Simulation summary

compound; space group; system; experimental value; theory; remark; calculated bandgap energy [eV]
ZnCdTe2; P-4m2, no. 115; +3.6% equibiaxial strain in (001), other strain components zero; -; PBE0; -; 2.35
LaScAl2O6; P4/mmm, no. 123; -; -; PBEsol; -; 1.92
BaSrRu2O6; Pmma, no. 51; ordered Pmma structure with 67% unlike-atom pairs; -; PBEsol; -; 0.00
Si2GeO6; C2, no. 5; -; -; GW (G₀W₀@PBE); -; 7.66
EuSnN2; P3m1, no. 156; (10-10) in-plane biaxial strain of -1%; -; PBE; -; 0.00
NiAs-type SnCu; P63/mmc, no. 194; -; -; PBEsol+D3(BJ); -; 0.00
Ni6BSi2; P-62m; +1% biaxial strain in the (0001) plane; -; PBE+D2; -; 0.00
Sn2HfZrO6; P4mm, no. 99; -; -; HSE06@PBE; -; 2.20
BaSrNiAsO6; F-43m; -; -; LDA; -; 0.00
ZnCd2SnO5; P3m1, no. 156; -; -; LDA; -; 0.00
Na2TaNbO6; R3; -; -; PBEsol; -; 2.60
nickel diarsenide (NiAs2); C2/c, no. 15; -; NiAs2 (β, rammelsbergite, marcasite type, Pnnm): band gap = 0.05 eV (ceramic, thermal gap, approximate, from data at 400-500 K, resistivity vs temperature); GW (G₀W₀@PBE); doubtful: the k-points may have missed a band edge, or a crossing of bands; 0.44
K2TaNbO6; P4mm, no. 99; -; KTa0.5Nb0.5O3 (alloy): band gap = 3.6 eV; HSE06@PBE; -; 3.70
In2AlN3; P3m1, no. 156; (10-10) in-plane biaxial strain of -2%; -; PBEsol; -; 0.17
tetragonal LaOBiS2; -; -; band gap = 1.0 eV (tetragonal layered, CeOBiS2 type, powder, diffuse reflectance); HSE06@PBE; -; 1.27
argutite (germanium(IV) oxide); -; (001) in-plane biaxial strain of -1.5%; unstrained GeO2 (rutile, P42/mnm): band gap = 4.68 eV (10 K, optical absorption); HSE06@PBE; -; 3.11
ε-HFeO2; Pmn21, no. 31; -; -; PBEsol+U; -; 1.55
Sr2CaHf2O7; I4mm; at 4.5 GPa; -; r2SCAN; -; 4.17
BP; F-43m; on the lattice of BAs; unstrained BP (F-43m): band gap = 2.0 eV (300 K); GW (G₀W₀@PBE); -; 2.17
KBiZr2O6; P4/mmm, no. 123; -; -; HSE06@PBE; -; 3.42
Ca4BiNbS8; C2/m, no. 12; -; -; PBE; -; 0.00
Ca2TiSnO6; R3m; on the lattice of Pb2TiSnO6; -; PBEsol; -; 2.79
LaYHf2O7; Imma, no. 74; +1% equibiaxial strain in (100), other strain components zero; -; PBE0@PBE; -; 6.24
Al4AsP3; P-43m; -; -; HSE06@PBE; -; 1.97
CdMgSSe; P3m1, no. 156; -; -; GW (G₀W₀@PBE); -; 2.74
GeSi5N8; Pm; +2.25% biaxial strain in the (001) plane, other dimensions held; -; HSE06@PBE; -; 5.12
1T-chromium diselenide; -; +1.5% equibiaxial strain in (0001), other strain components zero; CrSe2 (1H (trigonal prismatic) monolayer, P63/mmc): band gap = 0.75 eV (monolayer, film, nanostructure, scanning tunneling spectroscopy); rev-vdW-DF2; -; 0.00
In2PAs; P-4m2; +2.25% biaxial strain in the (001) plane; -; PBEsol; -; 0.00
bayerite (H3AlO3); -; (100) in-plane biaxial strain of -2%; -; PBE+D3(BJ); -; 5.78
high tridymite (silicon(IV) oxide); -; at 4 GPa; SiO2 (phase not stated) at ambient pressure: band gap = 8.8 eV (approximate value); HSE06@PBE; -; 7.26
InGa2P3; P3m1; at 8 GPa; -; HSE06@PBE; -; 1.91
CsK3Cl4; Pm-3m; +0.8% biaxial strain in the (001) plane; -; HSE06; -; 5.76